Computed values

1. N (space group Immm): r2SCAN+D3(BJ) electron effective mass 1.92 m0
2. RbCrTe2 (space group C2/c): DFT (r2SCAN) formation enthalpy -0.64 eV atom⁻¹
3. LaNiNb2O7F (space group P4/mmm): hybrid DFT (HSE06) largest on-site spin moment 1.817 μB
4. rhombohedral Sc₃Ga₃WO₁₂ (space group No. 146), with the lattice vectors of Sc₃In₃WO₁₂: OFR2 calculated direct gap E_g,dir 3.248 eV
5. tetragonal AuAlTeSe (space group No. 99): DFT (PBEsol) calculated bandgap 0.00 eV
6. rhombohedral YNi₂TaO₆ (space group No. 146): hybrid DFT (HSE06) single-crystal elastic constant C33 238.7 GPa, single-crystal elastic constant C44 80.34 GPa, largest on-site spin moment 1.722 μB, Poisson's ratio (Hill) 0.308, aggregate compressional wave velocity V_P 6.177 km/s, isotropic aggregate V_S 3.252 km/s
7. hexagonal FeB (space group No. 187), uniaxial [1-100] strain of -0.75%: r2SCAN+rVV10 atomic volume 7.9 Å^3/atom; vs experimental value: unstrained FeB (Pnma): volume = 8.23 Å³/atom (300 K, diffraction)
8. cubic TiPt₄Cu (space group No. 216): MACE-MPA-0 (machine-learned potential) min. optical phonon freq. at Γ (imag. as negative) -56.48 1/cm
9. trigonal SrBi₂O₆ (space group No. 162), under 5 GPa: hybrid DFT (HSE06) (V − V_0)/V_0 -5.708 %
10. monoclinic K₃AsP₂ (space group No. 15): DFT (PBEsol) (remark: doubtful) directionally averaged hole effective mass (harmonic mean) 2.606 m0
11. orthorhombic Pt₃Pd₂In (space group No. 70): DFT (r2SCAN) formation enthalpy -0.34 eV atom⁻¹
12. cubic Cu₂MnGa (space group No. 225), up-up-down-down antiferromagnetic order: DFT (PBEsol) magnetic moment per atom 0.00 μ_B/atom